Simulation summary

intermetallic VFe5Cu2 in I4/mmm; PBEsol (remark: doubtful); E_f: 0.07 eV atom⁻¹
rhombohedral LaCuO3; LDA; average volume per atom: 11.0 Å³ per atom [measured: volume 11.54 Å³/atom (diffraction)]
intermetallic Lu5IrIn4 in P4/mmm; PET-OMat-S (machine-learned potential) (remark: without LO-TO splitting); highest optical phonon frequency at Γ: 136 cm^-1
SnZn4S3Se2 in Imm2; r2SCAN; average volume per atom: 23.1 Å³ per atom
intermetallic Pd6Cu in C2/m; HSE06; E_f: -0.08 eV atom⁻¹
LaNi2Ga in P63/mmc; PBEsol+DMFT; calculated bandgap energy: 0.00 eV
Hf3SSe2Te3 in P3m1, (0001) biaxial strain, ε_∥ = +1.6%, ε_⊥ = 0; r2SCAN+rVV10; electronic DOS in a window of about ±0.2 eV centered on the Fermi energy: 0.154 states/eV per atom; E_strained − E_unstrained: 4.692 meV atom⁻¹; mean biaxial stress (tension positive): 1.870 GPa
intermetallic TaMnPd6 in P4/mmm; r2SCAN; E_f: -0.49 eV atom⁻¹
intermetallic ScTaPt4Ga2 in P-6m2, at a pressure of 3 GPa; HSE12s+SOC; calculated bandgap energy: 0.00 eV
intermetallic HfMn2Ni9 in I4/mmm, I4/mmm-ordered, unlike-pair fraction 56%; r2SCAN; electronic DOS in a window of about ±0.4 eV centered on the Fermi energy: 0.596 states/eV per atom; degree of spin polarisation around E_F: -30.15 %; maximum atom-resolved spin moment: 3.729 Bohr magnetons; energy relative to the ordered P4/mmm structure: 9.036 meV atom⁻¹
Cd2Zn3Se3Te2 in R3m, at a pressure of 1.5 GPa; HSE06; ΔV/V: -2.754 %
TaMo2S5Te in P3m1; LDA; electronic DOS in a window of about ±0.2 eV centered on the Fermi energy: 0.284 states/eV per atom
CaIrP (calcium iridium phosphide) in Pmc2_1; PET-OMat-S (machine-learned potential); Debye temperature derived from elastic moduli: 275.6 K
Li2CaGeSe4 in I-42m; HSE06; calculated smallest direct gap: 2.155 eV; hole effective mass m_h* harmonically averaged over directions: 0.549 m_e
Ce2O2Cl5 in Cmmm, -0.75% biaxial strain in the (010) plane; r2SCAN; a-axis length: 8.441 Å; lattice parameter b: 13.97 Å; lattice parameter c: 4.087 Å; density: 3.372 g/cm^3; average nearest-neighbour interatomic distance: 2.462 Å; minimum first-shell distance around Cl: 2.777 Å
Ca2AgPd3Al4 in P-4m2; PET-OMAD-S (machine-learned potential); Voigt–Reuss–Hill shear modulus: 21.37 GPa; E_VRH: 59.21 GPa; elastic stiffness coefficient c11: 106.4 GPa; elastic stiffness coefficient c12: 63.92 GPa; elastic stiffness coefficient c13: 81.77 GPa; elastic stiffness coefficient c33: 116.5 GPa
intermetallic Rh3NiAl6 in Amm2, at a pressure of 4 GPa; PBEsol; calculated bandgap energy: 0.00 eV
intermetallic YbCo2Ga2 in I4/mmm; r2SCAN; density: 9.011 g/cm^3; average nearest-neighbour interatomic distance: 2.479 Å; minimum first-shell distance around Co: 2.317 Å; d_max from Co to its first coordination shell: 2.317 Å
intermetallic Sr2RuCuZn6 in C2/m; PBEsol; lowest optical phonon frequency at Γ (imaginary shown as negative): 49.75 cm^-1
As4GeS8 in F-43m, at a pressure of 3 GPa; PBEsol; average volume per atom: 20.7 Å³ per atom
SrNi2O3 in Cmmm; PET-OMat-S (machine-learned potential); lowest optical phonon frequency at Γ (imaginary shown as negative): 100.4 cm^-1
TaTiPtAl3 in P-3m1, P-3m1 order with 25% unlike pairs; EAM (force field) (remark: doubtful: it relaxed to a cell whose proportions differ from the given one's by over 8%); energy relative to the ordered P63mc structure: -22.45 meV atom⁻¹
diyttrium carbide electride in R-3m, applied [11-20]–[0001] shear of +3.38%; LDA; electronic DOS in a window of about ±0.2 eV centered on the Fermi energy: 0.960 states/eV per atom; Fermi velocity averaged over the Fermi surface: 2.194 10⁵ m/s
In4AlP4Sb in R3m, ε_[0001] = -0.5%, uniaxial; PBEsol; E_strained − E_unstrained: 0.213 meV atom⁻¹; stress along the uniaxial loading direction (positive for tension): -0.513 GPa
SrSbS4 in P-1, (001) biaxial strain, ε = +3%; PBEsol (remark: doubtful); hole effective mass m_h* harmonically averaged over directions: 0.737 m_e
Cd3Y4Fe2 in P2/m, spins alternating (010) planes; HSE06; electronic DOS in a window of about ±0.4 eV centered on the Fermi energy: 0.589 states/eV per atom; maximum atom-resolved spin moment: 2.429 Bohr magnetons
C16H4I4N4 in P-1; r2SCAN+D3(BJ) (remark: doubtful); conduction-band effective mass: 4.22 m_e
CsK3Cl8F4 in I4/mmm; PET-MAD-S 1.6 (machine-learned potential); elastic stiffness coefficient c44: 0.33 GPa; ν (Hill average): 0.377
AsOF in P2_1; r2SCAN+D3(BJ); average volume per atom: 16.5 Å³ per atom
CuAs3O8 in C2/m; PBEsol; average volume per atom: 12.7 Å³ per atom
intermetallic Ta2Mn3Al in P4/mmm, (110) biaxial strain, ε = -3.6%; HSE06; calculated bandgap energy: 0.00 eV
intermetallic PtNi3Al4 in Im-3m; PBEsol; average volume per atom: 12.5 Å³ per atom